Simulation summary

When MgLi₂Br₄ in Cmmm (+2.25% shear strain between [100] and [001]) is calculated with MACE-MPA-0 (machine-learned potential) (remark: without LO-TO splitting), the highest-frequency Γ mode without LO–TO splitting is 329 1/cm. We ran DFT-r2SCAN on Al₃InSb₂P₂ in P3m1 (+1.5% uniaxial strain along [1-100]) (remark: without LO-TO splitting) and found that its highest-frequency Γ mode without LO–TO splitting is 435 1/cm. We ran DFT-HSE06 on Sc2PBi in P63/mmc (+1.5% biaxial strain in the (11-20) plane) (remark: without LO-TO splitting) and found that its highest-frequency Γ mode without LO–TO splitting is 295 1/cm. We ran MACE-MPA-0 (machine-learned potential) on Cd₄BeSe₅ in I4̄ (remark: without LO-TO splitting) and found that its highest-frequency Γ mode without LO–TO splitting is 420 1/cm. When HfS₂ (hafnium(IV) sulfide) in R3̄m (at 1.5 GPa) is calculated with vdW-DF2 (remark: without LO-TO splitting), the highest-frequency Γ mode without LO–TO splitting is 322 1/cm. As measured, HfS2 (1T, P-3m1) at ambient pressure has a highest zone-centre phonon of 340.2 cm⁻¹ (300 K, Raman scattering). We ran MACE-MPA-0+D3(BJ) (machine-learned potential) on K₂RbP in Fm3̄m (remark: without LO-TO splitting) and found that its highest-frequency Γ mode without LO–TO splitting is 173 1/cm. We ran DFT-PBEsol on KSnH in Ama2 (-3% biaxial strain in the (001) plane, other dimensions held) (remark: without LO-TO splitting) and found that its highest-frequency Γ mode without LO–TO splitting is 1493 1/cm. When V₂MoC₂ in R3̄m (on the lattice of ZrV2C2) is calculated with DFT-HSE06 (remark: without LO-TO splitting), the highest-frequency Γ mode without LO–TO splitting is 614 1/cm. When PbGaHf₄As₆ in I4̄2m is calculated with DFT-r2SCAN (remark: without LO-TO splitting), the highest-frequency Γ mode without LO–TO splitting is 251 1/cm. When WLuN₃ in R3c is calculated with DFT-PBEsol (remark: without LO-TO splitting), the highest-frequency Γ mode without LO–TO splitting is 959 1/cm. When SnHfCd₂O₆ in R3 (+1.5% biaxial strain in the (0001) plane) is calculated with DFT-PBEsol (remark: without LO-TO splitting), the highest-frequency Γ mode without LO–TO splitting is 709 1/cm. When IrKS₂ in P3m1 is calculated with DFT-PBEsol (remark: without LO-TO splitting), the highest-frequency Γ mode without LO–TO splitting is 349 1/cm. We ran DFT-PBEsol on AuMgSr₂ in R3m (remark: without LO-TO splitting) and found that its highest-frequency Γ mode without LO–TO splitting is 261 1/cm. We ran DFT-PBEsol on baddeleyite-type NbNO (+1% biaxial strain in the (010) plane) (remark: without LO-TO splitting) and found that its highest-frequency Γ mode without LO–TO splitting is 788 1/cm. We ran DFT-PBEsol on Ag₄OSe in P4mm (remark: without LO-TO splitting) and found that its highest-frequency Γ mode without LO–TO splitting is 401 1/cm. When Zr2NiPb in P21/m (on the lattice of Zr2NiGe) is calculated with DFT-PBEsol (remark: without LO-TO splitting), the highest-frequency Γ mode without LO–TO splitting is 264 1/cm. We ran DFT-HSE06 on CrB-type yttrium monosilicide (-4.5% uniaxial strain along [010]) (remark: without LO-TO splitting) and found that its highest-frequency Γ mode without LO–TO splitting is 377 1/cm. We ran DFT-HSE06 on NiHfP in P6̄m2 (-1.2% biaxial strain in the (0001) plane) (remark: without LO-TO splitting) and found that its highest-frequency Γ mode without LO–TO splitting is 466 1/cm. We ran DFT-PBEsol on Cd₂MgS₃ in P3m1 (remark: without LO-TO splitting) and found that its highest-frequency Γ mode without LO–TO splitting is 355 1/cm. When K2ScCl5 in P4/mmm is calculated with PET-OMat-S (machine-learned potential) (remark: without LO-TO splitting), the highest-frequency Γ mode without LO–TO splitting is 314 1/cm. When TiCdLiNaO₄ in I4̄ (+3% biaxial strain in the (001) plane, other dimensions held) is calculated with DFT-r2SCAN (remark: without LO-TO splitting), the highest-frequency Γ mode without LO–TO splitting is 718 1/cm. We ran DFT-PBEsol on YTaO₄ (yttrium orthotantalate) in Cmc2₁ (remark: without LO-TO splitting) and found that its highest-frequency Γ mode without LO–TO splitting is 884 1/cm. In experiments on YTaO4 (M fergusonite (monoclinic)), the highest zone-centre phonon is 825 cm⁻¹ (Raman-active modes only, Raman spectroscopy). We ran WC on In₂AgLi in Fm3̄m (remark: without LO-TO splitting) and found that its highest-frequency Γ mode without LO–TO splitting is 264 1/cm. When hcp cobalt metal (-2% uniaxial strain along [1-100]) is calculated with PET-OMat-S (machine-learned potential) (remark: without LO-TO splitting), the highest-frequency Γ mode without LO–TO splitting is 265 1/cm.